Compound, Symmetry, System, Method, Remark, Formation energy [eV/atom], measured
TaNbO5, Pm, -, DFT (PBEsol), doubtful: it includes the strain energy of another functional's geometry, -2.78, -
tetragonal TlInTe2, -, -, revTPSS, doubtful: it includes the strain energy of another functional's geometry, -0.36, -
LaAuTi2O6 (lanthanum gold titanium oxide), P4/mmm, -, DFT (PBE), -, -2.59, -
LaYTa2O8 (lanthanum yttrium tantalum oxide), P2, -, MACE-MPA-0 (machine-learned potential), -, -3.42, -
α-CdSO4, Pmn21, -, DFT (PBE), -, -1.35, "formation enthalpy = -1.612 eV/atom (single crystal, 298 K)"
ordered In0.5Ga0.5Se, R3m, -, PBE+D3, -, -0.57, -
NaCl-type ScSe, -, -, DFT (r2SCAN), -, -1.81, -
CdMg4O5, Cm, -, DFT (PBE), doubtful: it includes the strain energy of another functional's geometry, -2.28, -
Zn3Al2S6, R3, -, DFT (PBEsol), -, -0.92, -
HfTi2NbSi4 (hafnium titanium niobium silicide), Pmmm, -, DFT (PBE), -, -0.45, -
rocksalt MgO, -, -, DFT-LDA, -, -3.13, "formation enthalpy = -601.7 kJ/mol (298 K, Kubaschewski thermochemical tables)"
PbSi5C6, P31m, -, PBE+D3(BJ), -, 0.03, -
GaB2As3, P3m1, -, MACE-MPA-0 (machine-learned potential), -, 0.06, -
Cs2Tl2Br3Cl3, Fmm2, -, PBEsol+D3(BJ), doubtful: it includes the strain energy of another functional's geometry, -1.39, -
In3GaAsBi3, Pmm2, -, DFT (PBEsol), -, 0.03, -
Mg3Zn2CdS3Se3, P31m, -, DFT (PBEsol), -, -1.02, -
ScAlN2, R-3m, -, DFT (PBE), -, -1.49, -
SnO2, I-42d, -, DFT (r2SCAN), doubtful: it includes the strain energy of another functional's geometry, -1.43, "SnO2 (tetragonal, P42/mnm): formation enthalpy = -577.6 kJ/mol, or -1.995 eV/atom (298.15 K)"
ordered Hf0.25Zr0.75N, C2/m, -, PET-OMat-S (machine-learned potential), -, -1.82, -
KNbCl6 (potassium niobium chloride), F-43m, -, PBE+D3(BJ), -, -1.57, -
Ni-Pt compound Ni3Pt, P-6m2, -, DFT (PBE), -, 0.05, -
K2AuF5, Cmcm, -, r2SCAN+D4+SOC, doubtful: it includes the strain energy of another functional's geometry, -2.12, -
TlGaS2 (thallium gallium sulfide), P-6m2, -, PBE+rVV10L, doubtful: it includes the strain energy of another functional's geometry, -0.36, -
Hf2NbCN2, Immm, -, r2SCAN+rVV10, doubtful: it includes the strain energy of another functional's geometry, -1.58, -
CoCrO4, Pnma, -, DFT (PBE), doubtful: it includes the strain energy of another functional's geometry, -1.36, -
Hf2ZrNiSi4 (hafnium zirconium nickel silicide), Pm, -, DFT (PBE), -, -0.59, -
BaCu2PAs, I4mm, -, SevenNet-0 (machine-learned potential), doubtful: it relaxed to a cell whose proportions differ from the given one's by over 8%, -0.56, -
K2PbSnO3, C2, -, DFT (PBEsol), -, -1.41, -
HfTe2I2, -, 2D sheet, SevenNet-l3i5+D3(BJ) (machine-learned potential), -, -0.74, -
ZrS2, P42/nmc, -, DFT-LDA, doubtful: it includes the strain energy of another functional's geometry, -1.54, "ZrS2 (P-3m1): formation enthalpy = -135.3 kcal/mol, or -1.956 eV/atom (298 K)"
SnSi3O8, Immm, -, DFT-LDA, doubtful: it includes the strain energy of another functional's geometry, -2.75, -
RuAg2Co3, P3m1, -, DFT (PBE), -, 0.26, -